First-principles data

We ran SevenNet-0 (machine-learned potential) on SiC [Imm2] and found that its cell volume per atom is 10.5 Å³/atom. Measurements on SiC (24-layer polytype, R3m) find a volume of 10.37 Å³/atom (diffraction).